Experiment gives NiAsSe (P213) a volume of 16.66 Å³/atom (diffraction). Within DFT (r2SCAN), cubic NiAsSe (P2₁3, #198) is found to have an average volume per atom of 16.6 Å3/atom.

Within r²SCAN+rVV10, antiperovskite PbBa₃N is found to have an average volume per atom of 33.6 Å3/atom.

RhCu4Zn (Cmmm) was studied in DFT (PBE), where its average volume per atom equals 12.7 Å3/atom.

hexagonal CdRbAs (P6₃/mmc, #194) was studied in DFT (r2SCAN), where its average volume per atom equals 32.3 Å3/atom.

trigonal GaNi₂MgGe (P3m1, #156) was studied in DFT (r2SCAN), where its average volume per atom equals 14.3 Å3/atom.

Within HSE06+D3, ZrZnPN (P3m1) is found to have an average volume per atom of 15.1 Å3/atom.

orthorhombic IrScB₄ (Immm, #71) was studied in DFT (r2SCAN), where its average volume per atom equals 9.3 Å3/atom.

Nb2Sn5 (F222) was studied in r²SCAN+rVV10, where its average volume per atom equals 23.1 Å3/atom.

monoclinic CuBaLiGe (P2₁/m, #11) was studied in DFT (PBE), where its average volume per atom equals 23.4 Å3/atom.

Within DFT (r2SCAN), TiCoGe (P-62m) is found to have an average volume per atom of 13.7 Å3/atom.

As measured, ZrCl (R-3m) has a volume of 22.37 Å³/atom (diffraction). ZrCl (R-3m) was studied in vdW-DF-cx, where its average volume per atom equals 22.4 Å3/atom.

Within DFT (r2SCAN), rhombohedral AlScMgO₄ (R3m, #160) is found to have an average volume per atom of 10.8 Å3/atom.